* Pd6Lu6Sm3H [R3], non-spin-polarized: r²SCAN volume 22.1 Å³ per atom
* Ni2TbAs2 [P4/nmm]: r²SCAN volume 15.9 Å³ per atom
* TiKO2 [R-3m], non-spin-polarized: PBE volume 12.6 Å³ per atom
* ZrAu2K2Te4 [C2]: r2SCAN+rVV10 volume 33.8 Å³ per atom
* PdRuZr2P2 [P21/m]: r²SCAN volume 15.6 Å³ per atom
* BiAuW2O8 [C2/c]: r²SCAN volume 14.1 Å³ per atom
* La4Ba3O9 [P-3m1]: r²SCAN volume 18.3 Å³ per atom
* PtLa2CaGe2 [Pnma]: r²SCAN volume 26.3 Å³ per atom
* RaAcI5 [P21/m]: r2SCAN+rVV10 volume 47.2 Å³ per atom
* TiPtIn [F-43m]: r2SCAN+rVV10 volume 19.9 Å³ per atom
* Na4TiO4 (sodium orthotitanate) [P-1]: r²SCAN volume 13.9 Å³ per atom
* Cu2ScAlO4 [C2/m]: r²SCAN volume 11.3 Å³ per atom
* Hf2N2IBr [P21/m]: r2SCAN+D4 volume 20.1 Å³ per atom
* TiTe3 (titanium tritelluride) [P21/m]: rev-vdW-DF2 volume 28.9 Å³ per atom
* LaPd2Al3 [P6/mmm]: r²SCAN volume 18.6 Å³ per atom; vs lab value: volume 18.51 Å³/atom (diffraction)
* Ca2PCl [C2/c]: r2SCAN+rVV10 volume 24.7 Å³ per atom
* Co2ThGeSi [I4mm]: r²SCAN volume 16.1 Å³ per atom
* half-Heusler ScPtSb [F-43m]: r²SCAN volume 21.4 Å³ per atom
* CuYSb [F-43m]: r²SCAN volume 22.2 Å³ per atom
* rosiaite-type calcium metaantimonate: r²SCAN volume 13.4 Å³ per atom; vs lab value: volume 13.27 Å³/atom (294 K, diffraction)
* ZnSc2O4 [Fd-3m]: r²SCAN volume 11.9 Å³ per atom
* Rh3CeB2 [P6/mmm]: PBE volume 13.4 Å³ per atom; vs lab value: volume 13.46 Å³/atom (diffraction)
* Fe2PdCuSb2 [P4mm]: r²SCAN volume 16.5 Å³ per atom
* AlHfAu2 [Fm-3m]: r2SCAN+rVV10 volume 17.6 Å³ per atom